Simulation summary

Formula  Space group  System  Theory  Remark  Result  expt.
La2Rh6BC  Fm-3m  constrained to the Sm2Rh6BC lattice  GGA-PBEsol  -  lowest optical phonon at the zone centre (negative if imaginary) 81.29 cm⁻¹  -
VPd  Pmma  ε = +1.5% along [100], all other strain components zero  GGA-PBEsol  -  lowest optical phonon at the zone centre (negative if imaginary) 73.14 cm⁻¹  -
Ga5P4As  I-4m2  -  HSE  -  calculated band gap 2.19 eV  Ga5P4As (alloy, F-43m): band gap 2.2 eV (300 K)
NaLi2ScP2  P-3m1  -  GGA-PBEsol  -  elastic constant C33 35.75 GPa; elastic constant C44 45.62 GPa; Poisson's ratio (Hill average) 0.111; longitudinal speed of sound in a polycrystal 6.166 km/s; transverse speed of sound in a polycrystal 4.078 km/s; elastic Debye temperature 523.2 K  -
AgAu3Br3I  Cm  -  r²SCAN+SOC  -  formation energy -0.21 eV per atom  -
ordered Hg0.4Mg0.6S0.4Te0.6  R3m  -  GGA-PBEsol  -  formation energy -0.63 eV per atom  -
NiAs-type SnCu  P6_3/mmc  under biaxial strain of -1.2% in the (10-10) plane  r²SCAN  without LO-TO splitting  highest zone-center phonon 244 cm⁻¹  -
Ag2TlInI4  P2/m  on the lattice of Na2TlInI4  DFT-LDA  -  calculated band gap 1.54 eV  -
ordered Ge0.25Si0.75  Pmmn  under biaxial strain of -1.5% in the (001) plane  r²SCAN  -  lattice constant a 3.826 Å; lattice constant b 7.654 Å; lattice constant c 5.544 Å; density 3.210 g/cm³; mean distance to the nearest neighbour 2.347 Å; shortest distance from Ge to its first shell of neighbours 2.379 Å  -
B2NP  P3m1  -  N12  -  lowest optical phonon at the zone centre (negative if imaginary) 281.4 cm⁻¹  -
Mg2LaZn2  I4/mmm  under biaxial strain of -3% in the (110) plane  vdW-DF2  doubtful: the differences between the cells may be largely numerical noise or rounding; without LO-TO splitting  highest zone-center phonon 312 cm⁻¹  -
anatase (titanium dioxide)  -  ε = +1.6% along [001], all other strain components zero  GLLB-SC  -  calculated band gap 4.33 eV  unstrained TiO2 (anatase, I41/amd): band gap 3.2 eV (bulk)